Compound & Symmetry & Case & Theory & Remark & Result & lab value \\
\hline
ZnTe & P6422 & -1.2% biaxial strain in the (11-20) plane & DD-r2SCANH & - & theoretical smallest direct gap 1.367 eV & unstrained ZnTe (F-43m): band gap 2.39 eV (2 K) \\
CaLi2SiSTe3 & Cm & - & evGW@r2SCAN & - & theoretical smallest direct gap 2.704 eV & - \\
Sc2InSbTe6 & Cm & - & HSE06+D3(BJ) & - & theoretical smallest direct gap 1.358 eV; hole mass (harmonic mean over directions) 0.322 m_e & - \\
InAl₄P₃As₂ & Imm2 & (001) plane strained biaxially by -2.4% & TASK & - & theoretical smallest direct gap 2.576 eV & - \\
Al₄C₂SSe & I4̄ & [100]–[001] shear strain: +3.6% & DD-PBE0 & - & theoretical smallest direct gap 2.312 eV & - \\
Ga₃AlBP₅ & R3m & - & rev-vdW-DF2 & - & theoretical smallest direct gap 0.765 eV & - \\
tetragonal BaO2 & I4/mmm & -1.5% uniaxial strain along [110] & SCAN0 & - & theoretical smallest direct gap 4.838 eV & - \\
K₃SbTe₄ & I4̄3m & - & HSE06 hybrid DFT & - & theoretical smallest direct gap 0.947 eV & - \\
CaAl₂P₂ & R3̄m & - & DFT (PBEsol) & doubtful: the gap is so narrow that the bands may be crossed or inverted & theoretical smallest direct gap 1.585 eV & - \\
InGaAl3P5 & R3m & - & DD-RSH-CAM & - & theoretical smallest direct gap 2.315 eV & - \\
CaAl₂Te₄ & I422 & - & WC & - & theoretical smallest direct gap 1.441 eV & - \\
Au₂CdSiTe₄ & I4̄ & lattice parameters set to Au₂ZnSiTe₄ values & TPSSh & - & theoretical smallest direct gap 0.610 eV & - \\